{"compound": "Tl2ReCl2Br4(1 1 0)", "space_group": "C2/m", "system": "d_slab = 11.5 Å", "method": "SCAN+rVV10", "remark": "not the ground state", "largest atomic spin magnetic moment [μB]": 2.395}
{"compound": "Cs2TlMnCl6", "system": "(110) film, about 8 Å thick (on the ordered crystal's own axes), with F for the outermost Cl", "method": "HSEsol", "largest atomic spin magnetic moment [μB]": 3.401}
{"compound": "skutterudite EuFe4Sb12", "system": "manganese atom occupying an iron lattice site, 1-in-8 replacement", "method": "r2SCAN", "remark": "not the ground state; doubtful", "largest atomic spin magnetic moment [μB]": 6.978}
{"compound": "americium diiodide(0 0 1)", "space_group": "P2_1/c", "system": "d_slab = 7.6 Å", "method": "r2SCAN", "largest atomic spin magnetic moment [μB]": 6.875}
{"compound": "In2CrTeO8", "space_group": "Cmmm", "method": "SCAN+rVV10", "largest atomic spin magnetic moment [μB]": 2.102}
{"compound": "SrBi2S4", "space_group": "Cmcm", "system": "arsenic atom occupying a sulfur lattice site (next to 4 Bi), 1-in-16 replacement", "method": "HSE06", "remark": "doubtful: differences from other cells or methods may come from unequal k-meshes, smearings or other settings", "largest atomic spin magnetic moment [μB]": 0.596}
{"compound": "LaNdAl2O2Se4", "space_group": "Cm", "method": "PBEsol", "largest atomic spin magnetic moment [μB]": 2.937}
{"compound": "Li3SbNi2O6", "space_group": "C2/m", "method": "r2SCAN", "largest atomic spin magnetic moment [μB]": 1.660, "experiment": "ordered moment 1.62 μB (for Ni, at a low temperature, by neutron diffraction, on a powder)"}
{"compound": "ScGe2TaO8", "space_group": "I-4m2", "system": "neutral germanium vacancy defect (site 1 of 2), 24-atom supercell", "method": "r²SCAN+rVV10", "remark": "doubtful: differences from other cells or methods may come from unequal k-meshes, smearings or other settings", "largest atomic spin magnetic moment [μB]": 0.805}
{"compound": "K2CuVSe4", "space_group": "Fddd", "system": "(100) surface, 6.9 Å film", "method": "PBEsol", "remark": "doubtful: the run may have ended in a false, metastable or unconverged electronic or spin state", "largest atomic spin magnetic moment [μB]": 1.950}
{"compound": "ordered In0.5Al0.5N", "space_group": "Pmn2_1", "system": "neutral nitrogen vacancy defect (site 2 of 4), 32-atom supercell", "method": "r²SCAN+D4", "largest atomic spin magnetic moment [μB]": 0.065}
{"compound": "cubic monocalcium silicate perovskite", "space_group": "Pm-3m", "system": "cobalt atom occupying a calcium lattice site, 12.5% Co-doped", "method": "r²SCAN+rVV10", "remark": "doubtful: the cell's symmetry or starting geometry may have kept it from a lower structure", "largest atomic spin magnetic moment [μB]": 2.740}